We ran TM on hexagonal Fe3Ru (P6_3/mmc, hexagonal) (remark: doubtful: it includes the strain energy of another functional's geometry) and found that its formation energy per atom is 0.15 eV per atom.
When UAs2O6 (C2/m) is calculated with rVV10, the formation energy per atom is -2.16 eV per atom.
We ran optB88-vdW on monoclinic Li3AgH4S4 (P2, monoclinic) (remark: doubtful: it includes the strain energy of another functional's geometry) and found that its formation energy per atom is -0.78 eV per atom.
When LaYMgAl (P4mm) is calculated with HSE06 hybrid DFT (remark: doubtful: it includes the strain energy of another functional's geometry), the formation energy per atom is -0.33 eV per atom.
We ran rVV10 on monoclinic HfTaTeSSe2 (Pm, monoclinic) (2 + 2 superlattice) and found that its formation energy per atom is -0.94 eV per atom.
Measurements on Cu3AsS4 (phase not stated) find a formation enthalpy of -172.2 kJ/mol (298 K, EMF). We ran GGA-PBEsol on cubic Cu3AsS4 (P-43m, cubic) and found that its formation energy per atom is -0.24 eV per atom.
When trigonal TlSnBi (P3m1, trigonal) is calculated with DFT-LDA, the formation energy per atom is 0.04 eV per atom.
When orthorhombic Cu2GeSTe2 (Imm2, orthorhombic) is calculated with SG4 (remark: doubtful: it includes the strain energy of another functional's geometry), the formation energy per atom is -0.09 eV per atom.
We ran r2SCAN meta-GGA on orthorhombic VWBC (Pmm2, orthorhombic) (2 + 2 superlattice) and found that its formation energy per atom is -0.22 eV per atom.
When cubic LuLa3O (Pm-3m, cubic) is calculated with r2SCAN+D3(BJ)-ATM, the formation energy per atom is -1.25 eV per atom.
When rhombohedral Hf2GaC (R-3m, rhombohedral) is calculated with vdW-DF-C09 (remark: doubtful: it includes the strain energy of another functional's geometry), the formation energy per atom is -0.83 eV per atom.
We ran PET-OMat-S (machine-learned potential) on hexagonal ZnCrN2 (P6_3mc, hexagonal) and found that its formation energy per atom is -0.21 eV per atom.
We ran SevenNet-0 (machine-learned potential) on trigonal Hg5ZnS2Te4 (P3m1, trigonal) and found that its formation energy per atom is -0.21 eV per atom.
When hexagonal Hf3Zr3MnInBi (P-6, hexagonal) (1 + 1 superlattice) is calculated with WC (remark: doubtful: it includes the strain energy of another functional's geometry), the formation energy per atom is -0.22 eV per atom.
When tetragonal GdZn2Si2 (I4/mmm, tetragonal) is calculated with r2SCAN meta-GGA (remark: doubtful: it includes the strain energy of another functional's geometry), the formation energy per atom is -0.36 eV per atom.
In the lab, Pd3Pb (Pm-3m) shows a formation enthalpy of -118 kJ/mol (give or take 0.032, by direct synthesis calorimetry). We ran LAK on Pd3Pb (Pm-3m) (remark: doubtful: it includes the strain energy of another functional's geometry) and found that its formation energy per atom is -0.23 eV per atom.